DFT results

triclinic CdHg$_{2}$Zn$_{2}$Te$_{5}$ in P1, Li incorporated on the Zn sublattice (Li$_{Zn}$) (site 2 of 2), sublattice concentration 1/6
functional: r2SCAN+D3(BJ)-ATM
substitution energy: -0.47 eV

rhombohedral Rh$_{2}$Ni$_{3}$(10$\bar{1}$1) slab in R$\bar{3}$m, 6.7 Å thick film
functional: SevenNet-l3i5 (machine-learned potential)
surface energy: 2.27 J/m²

tetragonal CdZn$_{3}$O$_{4}$ in I$\bar{4}$2m, Ga incorporated on the Cd sublattice (Ga$_{Cd}$), sublattice concentration 1/4
functional: PBEsol
computed widest gap near the Fermi level: 0.216 eV
computed gap between filled and empty levels: 0.000 eV
observed: CdZn3O4 (alloy, P63mc): band gap 2.46 eV (film, near-band-edge luminescence)

rhombohedral Sc$_{6}$ReO$_{12}$ in R$\bar{3}$, neutral O vacancy (V$_{O}$) (4-fold site), 38-atom cell, chemical potentials of the pure elements
functional: PBEsol
formation energy: 4.34 eV

triclinic YCu$_{3}$P$_{2}$ in P$\bar{1}$
functional: PBEsol
density of states within about 0.4 eV of the Fermi level: 0.250 states/eV per atom

monoclinic MoReS$_{4}$ in Cm
functional: r2SCAN+rVV10+SOC
remark: doubtful: it includes the strain energy of another functional's geometry
formation energy: -0.77 eV per atom

rhombohedral CuAl$_{4}$(10$\bar{1}$1) slab in R$\bar{3}$m, 4.9 Å thick film
functional: r2SCAN
computed band gap: 0.00 eV

Ti6Mo2Al3Co in Cmmm
functional: PET-OMat-S (machine-learned potential)
shear modulus (Hill average): 60.46 GPa
Young's modulus (Hill average): 156.9 GPa
highest zone-centre vibration of the computed cell: 328.4 cm⁻¹
energy of mixing from Ti3MoAl2 and Ti3MoCo2 in the Cmmm structure: 8.176 meV/atom
Poisson's ratio (Hill average): 0.297
longitudinal speed of sound in a polycrystal: 6.187 km/s

CdSn3Se4 in P4/mmm, (110) surface, 14.7 Å film
functional: BLYP
density of states within about 0.2 eV of the Fermi level: 0.052 states/eV per atom

ZrAgAl, (001)-oriented slab, thickness ≈ 11 Å, indices referred to the ordered cell, Au substituted for the outermost Ag
functional: HSE06
density of states within about 0.2 eV of the Fermi level: 0.407 states/eV per atom

tetragonal NaAuC$_{2}$ in P4/mmm
functional: MS-PBEl
volume: 19.2 Å³ per atom

Y3RhSi3 in P-1, Bi substituting for Si (next to 1 Rh, 1 Si and 7 Y), 1 in 12
functional: HSE06
density of states within about 0.4 eV of the Fermi level: 0.405 states/eV per atom

orthorhombic ZnGaNO in Pca2$_{1}$
functional: r2SCAN
lattice constant a: 5.561 Å
lattice constant b: 6.410 Å
lattice constant c: 5.206 Å

β-PbO2 in P42/mnm, (110) surface, 10.6 Å film
functional: PBEsol
surface energy: 0.74 J/m²

tetragonal In$_{2}$GaTe$_{3}$(100) slab in I4/mmm, 8.6 Å thick film
functional: MACE-MPA-0 (machine-learned potential)
surface energy: 0.12 J/m²

TaGeTe$_{4}$, Bi incorporated on the Ge sublattice (Bi$_{Ge}$) in a sheet, sublattice concentration 1/6
functional: HSE06
remark: doubtful: the cells may differ in a second way, such as a distortion that only some of them made, so their differences needn't come from the stated change
density of states within about 0.4 eV of the Fermi level: 0.205 states/eV per atom

Sc2Ti2Sn2O in I4/mmm, neutral O vacancy, 35-atom cell, from the pure elements
functional: r2SCAN
formation energy: 5.51 eV

A15 Nb$_{3}$Al in Pm$\bar{3}$n, Re incorporated on the Nb sublattice (Re$_{Nb}$), sublattice concentration 1/24
functional: GAM
substitution energy: -0.19 eV

tetragonal CaGa$_{3}$Al(100) slab in I4mm, 6.5 Å thick film
functional: PET-OMat-S (machine-learned potential)
surface energy: 0.64 J/m²

tetragonal HfZr$_{2}$Pd in P4/mmm, neutral Hf vacancy (V$_{Hf}$), 32 atoms per supercell
functional: vdW-DF-cx
density of states within about 0.4 eV of the Fermi level: 1.001 states/eV per atom

Ir4Cu in I4/m, Au substituting for Cu, 1 in 8
functional: r2SCAN
substitution energy: 1.12 eV

tetragonal Zr$_{2}$MnZn in P4/mmm, neutral Zn vacancy (V$_{Zn}$), 32-atom cell, chemical potentials of the pure elements
functional: MS-PBEl
remark: doubtful: it includes the strain energy of another functional's geometry
formation energy: 1.56 eV

tetragonal InAl$_{4}$Sb$_{5}$(100) slab in I$\bar{4}$m2, 4.4 Å thick film
functional: r2SCAN
surface energy: 0.50 J/m²

orthorhombic BaAg$_{2}$VS$_{4}$(010) slab in I222, 7.0 Å thick film
functional: PBEsol
mean distance to the nearest neighbour: 2.371 Å
distance between the film's outermost nuclei: 6.368 Å
shortest distance between two atoms: 2.185 Å

AgInSe2 in Pna21
functional: optB86b-vdW
remark: doubtful: the gap is so narrow that the bands may be crossed or inverted
computed smallest direct gap: 0.050 eV
observed: AgInSe2 (chalcopyrite, I-42d): band gap 1.24 eV

Y$_{2}$NiIn, (110)-oriented slab, thickness ≈ 7 Å, indices referred to the ordered cell, Ga substituted for the outermost In
functional: r2SCAN
work function: 3.27 eV

orthorhombic FeCo$_{5}$Al$_{6}$(010) slab in Cmmm, 18.0 Å thick film
functional: r2SCAN-L
remark: doubtful: it includes the strain energy of another functional's geometry
surface energy: 2.40 J/m²

BaSr2Cu in R3m, Na substituting for Sr (site 1 of 2), 1 in 14
functional: WC
density of states within about 0.4 eV of the Fermi level: 0.836 states/eV per atom

tetragonal Cu$_{2}$AlBSe$_{4}$(100) slab in I$\bar{4}$, 5.4 Å thick film
functional: PET-MAD-S 1.6 (machine-learned potential)
remark: doubtful: the cells may differ in a second way, such as a distortion that only some of them made, so their differences needn't come from the stated change
surface energy: 0.70 J/m²

hexagonal CoNi$_{2}$InSb in P$\bar{6}$m2, Sn incorporated on the In sublattice (Sn$_{In}$), sublattice concentration 1/6
functional: PBEsol+DMFT
largest lasting moment of a d shell in the paramagnet: 0.218 μB
largest instantaneous moment of a d shell: 1.338 μB

trigonal ZrPtSe$_{2}$Te$_{2}$ in P3m1, neutral Se vacancy (V$_{Se}$) (site 3 of 4), 36 atoms per supercell
functional: rVV10
density of states within about 0.4 eV of the Fermi level: 0.468 states/eV per atom

Co3Si2Ge in P-3m1
functional: HSE06
remark: doubtful: it includes the strain energy of another functional's geometry
formation energy: -0.18 eV per atom